{"formula": "trigonal MgZn2O3", "sg": "P3m1", "case": "(0001) biaxial strain, ε = +0.75%", "xc": "HSE06@PBE", "computed bandgap energy [eV]": 3.00, "experiment": "MgZn2O3 (alloy, P63mc): band gap = 3.99 eV (film, optical transmission)"}
{"formula": "trigonal InGaSb2", "sg": "P3m1", "xc": "LDA", "bulk elastic modulus [GPa]": 50}
{"formula": "orthorhombic Pb2FeNbO6", "sg": "Pmm2", "case": "AFM stacking of FM (010) layers", "xc": "r2SCAN", "remark": "doubtful: it includes the strain energy of another functional's geometry", "energy relative to the ferromagnetically initialized state [meV per Fe atom]": -126.4}
{"formula": "trigonal Hf3W3Al2C4", "sg": "P-3m1", "xc": "PET-OMat-S (machine-learned potential)", "softest optical mode frequency at q = 0 (negative if unstable) [1/cm]": 45.25}
{"formula": "hexagonal TiSiC2", "sg": "P63mc", "case": "(11-20) biaxial strain, ε = -0.8%", "xc": "PBE", "volume [Å3/atom]": 11.7}
{"formula": "hexagonal Y2O3", "sg": "P6/mmm", "xc": "HSE06", "computed bandgap energy [eV]": 3.33, "experiment": "Y2O3 (cubic, Ia-3): band gap = 5.6 eV"}
{"formula": "CuBiAsCl", "sg": "P3m1", "xc": "PBE+D3(BJ)", "direction-averaged hole mass mh (harmonic mean) [mₑ]": 0.807}
{"formula": "monoclinic HfTi3O8", "sg": "Cm", "xc": "SevenNet-l3i5+D3(BJ) (machine-learned potential)", "volume [Å3/atom]": 12.7}
{"formula": "orthorhombic Si7C9", "sg": "Pmm2", "case": "at a pressure of 0.5 GPa", "xc": "r²SCAN+rVV10", "volume [Å3/atom]": 13.1}
{"formula": "half-Heusler NbCoSn", "case": "(001) biaxial strain, ε = -1.5%", "xc": "r2SCAN", "volume [Å3/atom]": 17.0, "experiment": "unstrained NbCoSn (F-43m): volume = 17.57 Å³/atom (diffraction)"}
{"formula": "calcite CaCO3", "case": "at a pressure of 6 GPa", "xc": "r2SCAN", "computed bandgap energy [eV]": 5.80}
{"formula": "cubic SrSnO3", "sg": "Pm-3m", "xc": "PET-OMAD-S (machine-learned potential)", "softest optical mode frequency at q = 0 (negative if unstable) [1/cm]": 53.52}
{"formula": "In2GaP3", "sg": "P3m1", "xc": "r2SCAN", "shear modulus (VRH average) [GPa]": 39.03, "modulus of elasticity (Hill average) [GPa]": 99.31, "c11 [GPa]": 129.8, "c12 [GPa]": 45.22, "c13 [GPa]": 39.18}
{"formula": "monoclinic HfZrSi3Ge", "sg": "Cm", "xc": "r2SCAN", "volume [Å3/atom]": 16.8}
{"formula": "monoclinic HfZrO4", "sg": "P21/c", "xc": "PBEsol", "volume [Å3/atom]": 12.5}
{"formula": "trigonal Se", "case": "(0001) biaxial strain, ε = -1.6%", "xc": "optB88-vdW", "softest optical mode frequency at q = 0 (negative if unstable) [1/cm]": 119.1}